Computed values

PET-OMat-S (machine-learned potential) run on CsTlBr3 (Fm-3m) finished: atomic volume = 41.6 Å^3/atom
SevenNet-l3i5 (machine-learned potential) run on face-centered cubic Cu finished: atomic volume = 11.8 Å^3/atom; vs lab value: volume 11.79 Å³/atom (293 K, diffraction)
PBE run on Hf2Zr2NbN5 (I4/mmm) finished: atomic volume = 11.7 Å^3/atom
non-SCC DFTB (tight binding) run on SiC (P6_3/mmc), uniaxially strained by +1% along [11-20] finished: atomic volume = 11.5 Å^3/atom; vs lab value: unstrained SiC (51-layer polytype, R3m): volume 10.34 Å³/atom (diffraction)
PET-OMat-S (machine-learned potential) run on ordered Ge0.8Si0.2 (R-3m) finished: atomic volume = 23.1 Å^3/atom
PBEsol run on ZrMoSi4 (Cmme) finished: atomic volume = 14.7 Å^3/atom
PBE run on Ni2Ag3Cu2Ga (Pmmm), at p = 9 GPa finished: atomic volume = 13.3 Å^3/atom
EAM (force field) run on Ag3Cu3Al2 (R-3m) finished: atomic volume = 15.4 Å^3/atom
r2SCAN run on Ru5Pt3 (P-6m2), +0.8% (0001) biaxial strain finished: atomic volume = 14.4 Å^3/atom
MACE-MPA-0 (machine-learned potential) run on NbS2 (I4_1/amd) finished: atomic volume = 20.4 Å^3/atom
PBEsol run on Mn3O4 (Fdd2), -2.4% uniaxial strain along [001] finished: atomic volume = 10.7 Å^3/atom; vs lab value: unstrained Mn3O4 (I41/amd): volume 11.21 Å³/atom (diffraction)
PET-OMAD-S (machine-learned potential) run on AgCuAl6 (P4/mmm), +1.6% (001) biaxial strain finished: atomic volume = 15.7 Å^3/atom
SevenNet-l3i5 (machine-learned potential) run on AuNi4In3 (P-6m2), at p = 5 GPa finished: atomic volume = 16.4 Å^3/atom
PBE run on NaSc2NbO6 (P4mm) finished: atomic volume = 13.2 Å^3/atom
SevenNet-l3i5 (machine-learned potential) run on MgCdTe2 (R3m) finished: atomic volume = 35.5 Å^3/atom
PET-MAD-S 1.6 (machine-learned potential) run on rocksalt AgCl (Fm-3m), -0.5% (001) biaxial strain finished: atomic volume = 21.4 Å^3/atom; vs lab value: unstrained AgCl (Fm-3m): volume 21.33 Å³/atom (diffraction)
LDA run on ZrWSi2 (Pmmm), at 9 GPa finished: atomic volume = 14.7 Å^3/atom
PET-OMat-S (machine-learned potential) run on La2FeAlO6 (P4/mmm), at p = 12 GPa finished: atomic volume = 10.6 Å^3/atom
r2SCAN run on CdZnTe2 (Cm), -3% biaxial strain in the (001) plane finished: atomic volume = 30.8 Å^3/atom
revTPSS run on TaNbTiN3 (P-6m2), -1% uniaxial strain along [11-20] finished: atomic volume = 10.3 Å^3/atom
PBE run on PdNi3GeSi (Pmma) finished: atomic volume = 12.6 Å^3/atom
PBEsol run on ordered InAs0.5Sb0.5 (P3m1) finished: atomic volume = 31.7 Å^3/atom
r2SCAN run on Mg3Sb (Pm-3m) finished: atomic volume = 22.3 Å^3/atom
PBEsol run on Au2Ag3Pd3 (P4mm) finished: atomic volume = 15.8 Å^3/atom